First-principles data

At the HSE06@PBE level, monoclinic Al2GaIn3N6 [Cm] ((001) biaxial strain, ε = -1.2%) shows a computed smallest direct gap of 1.986 eV. According to HSE06@PBE, CsRbPtCl6 [F-43m] (at 2 GPa) has a computed smallest direct gap of 3.090 eV. According to PBE+D3(BJ), trigonal SSe5Sn2Zr [P3m1] has a computed smallest direct gap of 0.817 eV. At the GFN1-xTB (tight binding) level, orthorhombic AlB5N6 [Amm2] (remark: doubtful: it relaxed to a cell whose proportions differ from the given one's by over 8%) shows a computed smallest direct gap of 1.855 eV. At the HSE06@PBE level, trigonal CNaO3Rb [P3m1] shows a computed smallest direct gap of 4.722 eV. At the revPBE+D3(BJ) level, rhombohedral magnesium germanium nitride [R3m] ((0001) biaxial strain, ε = +1.5%) shows a computed smallest direct gap of 0.193 eV. Experiment gives MgGeN2 (Pna21) a band gap of 4.28 eV (film, optical transmittance). According to HSEsol, Zn2GaAl3O8 [R-3m] has a computed smallest direct gap of 5.402 eV. At the GW (G0W0 from PBE) level, cubic lead fluoride [Fm-3m] shows a computed smallest direct gap of 6.676 eV. Experiment gives it a band gap of 5.0 eV (CaF2 type, approximate).